Calculated properties

[Tersoff (force field)] GeSi5 (Imm2, no. 44), at 8 GPa (remark: without LO-TO splitting): highest zone-center phonon = 586 cm⁻¹
[DFT (PBE)] Al5P3As2 (R3m, no. 160) (remark: without LO-TO splitting): highest zone-center phonon = 452 cm⁻¹
[r2SCAN+D3(BJ)-ATM] Al2GaInN4 (I-4, no. 82), +2.4% uniaxial strain along [100], other dimensions held (remark: without LO-TO splitting): highest zone-center phonon = 702 cm⁻¹
[MACE-MPA-0 (machine-learned potential)] Sn2PbCaO6 (P4/mmm, no. 123) (remark: without LO-TO splitting): highest zone-center phonon = 752 cm⁻¹
[DFT (PBEsol)] WO3 (P-421m) (remark: without LO-TO splitting): highest zone-center phonon = 1038 cm⁻¹
[PET-MAD-S 1.6+D3(BJ) (machine-learned potential)] Al2O3 (aluminum oxide) (R3m, no. 160), -2.4% uniaxial strain along [0001] (remark: without LO-TO splitting): highest zone-center phonon = 859 cm⁻¹; vs experiment: unstrained Al2O3 (corundum, R-3c): highest zone-centre phonon = 751 cm⁻¹ (ceramic, Raman backscattering)
[MACE-MPA-0 (machine-learned potential)] GeSi2 (C2/m, no. 12), +3.6% uniaxial strain along [100] (remark: without LO-TO splitting): highest zone-center phonon = 398 cm⁻¹
[PET-OMat-S (machine-learned potential)] RuCoNi2Si8 (P2/m) (remark: without LO-TO splitting): highest zone-center phonon = 383 cm⁻¹
[r2SCAN meta-GGA] CdSnO3 (cadmium metastannate) (R32, no. 155), +1.5% biaxial strain in the (0001) plane (remark: without LO-TO splitting): highest zone-center phonon = 625 cm⁻¹
[r2SCAN meta-GGA] half-Heusler TiNiGe (F-43m) (remark: without LO-TO splitting): highest zone-center phonon = 290 cm⁻¹
[PET-OMat-S (machine-learned potential)] MgZn3O4 (Pmm2), -1% biaxial strain in the (001) plane (remark: without LO-TO splitting): highest zone-center phonon = 537 cm⁻¹
[SevenNet-l3i5 (machine-learned potential)] Al2InSb2As (P3m1, no. 156) (remark: without LO-TO splitting): highest zone-center phonon = 330 cm⁻¹
[PET-OMat-S (machine-learned potential)] In2AgLiTe4 (I-4, no. 82) (remark: without LO-TO splitting): highest zone-center phonon = 292 cm⁻¹
[r2SCAN meta-GGA] zinc-blende GaAs (F-43m) (remark: without LO-TO splitting): highest zone-center phonon = 270 cm⁻¹; vs experiment: highest zone-centre phonon = 268.2 cm⁻¹ (far-infrared ellipsometry)
[r2SCAN meta-GGA] zincblende aluminum antimonide (remark: without LO-TO splitting): highest zone-center phonon = 314 cm⁻¹; vs experiment: highest zone-centre phonon = 319 cm⁻¹ (infrared reststrahlen reflectivity)
[PET-OMat-S (machine-learned potential)] Co9Ta2Ti (P4/mmm, no. 123) (remark: without LO-TO splitting): highest zone-center phonon = 275 cm⁻¹
[PET-OMat-S (machine-learned potential)] WNbCN (Pmm2, no. 25), -4.5% biaxial strain in the (010) plane, other dimensions held (remark: without LO-TO splitting): highest zone-center phonon = 752 cm⁻¹
[DFT (PBE)] CuInSe2 (P-4m2) (remark: without LO-TO splitting): highest zone-center phonon = 197 cm⁻¹; vs experiment: CuInSe2 (I-42d): highest zone-centre phonon = 212 cm⁻¹ (unpolarised far-infrared reflectivity)
[DFT (PBEsol)] Ti2PbBaO6 (P4mm, no. 99) (remark: without LO-TO splitting): highest zone-center phonon = 731 cm⁻¹
[PBE+D3(BJ)] Pt3HfSe8 (C2/m, no. 12) (remark: without LO-TO splitting): highest zone-center phonon = 222 cm⁻¹
[DFT (PBE)] zincblende zinc sulphide, +1.6% uniaxial strain along [001] (remark: without LO-TO splitting): highest zone-center phonon = 259 cm⁻¹; vs experiment: unstrained ZnS (F-43m): highest zone-centre phonon = 276.9 cm⁻¹ (inelastic neutron scattering at room temperature)
[DFT (PBEsol)] YAlO3 (yttrium orthoaluminate) (R32, no. 155), +2.4% uniaxial strain along [1-100], other dimensions held (remark: without LO-TO splitting): highest zone-center phonon = 674 cm⁻¹
[MACE-MPA-0 (machine-learned potential)] Pb2MnBa (I4/mmm, no. 139) (remark: without LO-TO splitting): highest zone-center phonon = 145 cm⁻¹
[DFT (PBEsol)] half-Heusler CoTiAs, at 5 GPa (remark: without LO-TO splitting): highest zone-center phonon = 309 cm⁻¹
[MACE-MPA-0 (machine-learned potential)] Al4GaP5 (Imm2, no. 44) (remark: without LO-TO splitting): highest zone-center phonon = 441 cm⁻¹
[PET-OMAD-S (machine-learned potential)] LiAg3Cl2Br2 (P4mm) (remark: without LO-TO splitting): highest zone-center phonon = 276 cm⁻¹
[DFT (PBE)] Rb2ZrCl6 (rubidium hexachlorozirconate) (Fm-3m, no. 225), on the lattice of Cs2ZrCl6 (remark: without LO-TO splitting): highest zone-center phonon = 307 cm⁻¹
[DFT (PBE)] SnAl (P-6m2, no. 187) (remark: without LO-TO splitting): highest zone-center phonon = 221 cm⁻¹
[DFT (PBE)] Ruddlesden-Popper barium orthoplumbate, at 10 GPa (remark: without LO-TO splitting): highest zone-center phonon = 639 cm⁻¹
[DFT (PBE)] FeSe (iron(II) selenide), sheet (remark: doubtful; without LO-TO splitting): highest zone-center phonon = 330 cm⁻¹
[DFT (PBE)] ZrN (zirconium nitride) (F-43m, no. 216), on the lattice of NbN (remark: without LO-TO splitting): highest zone-center phonon = 582 cm⁻¹
[MACE-MPA-0 (machine-learned potential)] WMo (Cmmm), +1.5% uniaxial strain along [001] (remark: without LO-TO splitting): highest zone-center phonon = 222 cm⁻¹